MACE-MPA-0 (machine-learned potential) predicts that Cd4Mg2S3Se3 (P3m1) has a C44 of 13.55 GPa, a ν_VRH of 0.351, a longitudinal wave velocity of the polycrystalline aggregate of 3.969 km/s, a vt (polycrystal) of 1.900 km/s and an elastic Debye temperature θD of 211.4 K.

revPBE+D3(BJ) gives K5CuSe3 (P-62m) a cell volume per atom of 33.6 A^3/atom.

PET-OMat-S (machine-learned potential) gives Ca3CS (Pm-3m) (remark: without LO-TO splitting) an ω_max(Γ) of 385 cm-1.

LAK gives ordered Ta0.5Nb0.5Al3 (Cmmm) (remark: doubtful: it includes the strain energy of another functional's geometry) a formation enthalpy of -0.44 eV per atom.

DFT-r2SCAN gives Pb2ZrFeO6 (Fm-3m) (remark: doubtful: it includes the strain energy of another functional's geometry) a formation enthalpy of -1.99 eV per atom.

r2SCAN+D3(BJ) gives AlBN2 (Pmm2) (under 4 GPa) an a-axis length of 2.732 Å, a lattice parameter b of 6.268 Å, a c of 9.906 Å, a D_calc of 2.577 g/cm³, an average distance from each atom to its closest neighbor of 1.536 Å and a minimum distance from N to its nearest neighbors of 1.410 Å.

DFT-PBEsol predicts that Tl3SbS3 (R3m) (shear strain of +6.75% between the [0001] and [1-100] directions) (remark: doubtful: the k-points may have missed a band edge, or a crossing of bands) has a calculated VBM–CBM gap of 1.02 eV. Experimentally, unstrained Tl3SbS3 (R3m) has a band gap of 1.48 eV (direct).

RPBE gives ordered CoNiGe0.5Si1.5 (Pm) a formation enthalpy of -0.39 eV per atom.

PBE+D3(BJ) predicts that β-gallium selenide (shear strain of +1.12% between the [1-100] and [0001] directions) (remark: without LO-TO splitting) has an ω_max(Γ) of 303 cm-1. Measurements on unstrained GaSe (hexagonal layered (beta), P63/mmc) find a highest zone-centre phonon of 306.4 cm⁻¹ (single crystal, Raman scattering).

DFT-PBE gives B1 yttrium monotelluride a D_calc of 6.127 g/cm³, an average distance from each atom to its closest neighbor of 3.084 Å, an a-axis length of 6.168 Å and a ⟨dNN⟩ (Y site, 6-fold coordination) of 3.084 Å. Measurements on it find a = 6.095 Å (NaCl type).

DFT-PBE predicts that Pd3Nb2Se8 (Pbam) (under 3 GPa) (remark: doubtful) has a harmonic mean of the directional hole effective masses of 0.596 m0.

DFT-PBEsol gives BiBa2NbO6 (P4/mmm) a DOS near EF (about ±0.2 eV) of 0.120 states/eV per atom.

PET-MAD-S 1.6 (machine-learned potential) predicts that GeScInSe4 (I-4m2) (+3% biaxial strain in the (001) plane, other dimensions held) has a strain energy of 18.78 meV/atom and an avg. in-plane stress (+ = tension) of 3.809 GPa.

DFT-PBE predicts that RbK3Dy2Co (Cmcm) has a cell volume per atom of 51.8 A^3/atom.

r2SCAN+rVV10 gives YIn2N3 (P-3m1) (remark: doubtful) a harmonic mean of the directional hole effective masses of 0.655 m0.

DFT-r2SCAN predicts that 4H-silicon carbide (P63mc symmetry prior to optimization) (remark: doubtful: it includes the strain energy of another functional's geometry) has a formation enthalpy of -0.36 eV per atom. Experiment gives SiC (P63mc) a formation enthalpy of -66.6 kJ/mol, or -0.345 eV/atom (4H).

RPBE gives ordered ScIn1.5Ga1.5O6 (R3) an average electron effective mass of 0.29 m0.

DFT-PBE gives Fe2PBi (P-6m2) (under 5 GPa) an average distance from each atom to its closest neighbor of 2.389 Å.

DFT-PBEsol gives rutile nickel fluoride (+1.6% biaxial strain parallel to (001)) a lowest q = 0 optical phonon frequency ν_opt (minus sign if imaginary) of 81.85 cm-1.

DFT-r2SCAN gives Ni (Fm-3m) a magnetic moment per atom of 0.73 μB per atom. In experiments on it, the saturation moment per atom is 0.605 μB (0 K, absolute saturation).

HSE06@PBE predicts that Al3Ta3N8 (Pm) (+0.75% biaxial strain parallel to (001)) has a calculated direct band gap of 3.811 eV.

rev-vdW-DF2 predicts that ordered Nb0.5Ta0.5Te2 (P-6m2) has a calculated VBM–CBM gap of 0.00 eV.

DFT-PBE predicts that TaNbSe5 (Pm) has a cell volume per atom of 33.9 A^3/atom.

DFT-PBEsol predicts that SnSi5C6 (Cm) (-1.2% biaxial strain in the (001) plane) has a cell volume per atom of 11.0 A^3/atom.

DFT-PBEsol gives ordered Ge0.2Si0.8C (I-4m2) a cell volume per atom of 10.7 A^3/atom.

DFT-PBE gives CrMoN2 (P63/mmc) (+3.6% biaxial strain parallel to (0001)) a DOS near EF (about ±0.2 eV) of 0.701 states/eV per atom, a strain energy of 46.65 meV/atom and an avg. in-plane stress (+ = tension) of 20.54 GPa.

PBE+D3(BJ) gives ordered Ge0.25Si0.75O2 (C2/m) (under 4 GPa) a calculated VBM–CBM gap of 3.87 eV.

MACE-MPA-0 (machine-learned potential) predicts that LaLuAl2O6 (Imm2) (-0.5% biaxial strain parallel to (100)) has a strain energy of 0.695 meV/atom and an avg. in-plane stress (+ = tension) of -2.100 GPa.

PBEsol+U gives a freestanding sheet of ZnSn3O4 an average electron effective mass of 0.72 m0.

DFT-PBE gives w-BN (P63mc) (-3% biaxial strain in the (10-10) plane, other dimensions held) (remark: without LO-TO splitting) an ω_max(Γ) of 1166 cm-1. In the lab, unstrained BN (hexagonal, P63/mmc) shows a highest zone-centre phonon of 1370 cm⁻¹ (Lorentz oscillator parameters from literature infrared data).

DFT (LDA) predicts that tantalum phosphide (P-6m2) (under biaxial strain of +2.4% in the (0001) plane, other dimensions fixed) has a lowest q = 0 optical phonon frequency ν_opt (minus sign if imaginary) of 320.0 cm-1.

EAM (force field) gives face-centered cubic palladium a cell volume per atom of 14.7 A^3/atom. In experiments on Pd (Fm-3m), the volume is 14.75 Å³/atom (diffraction).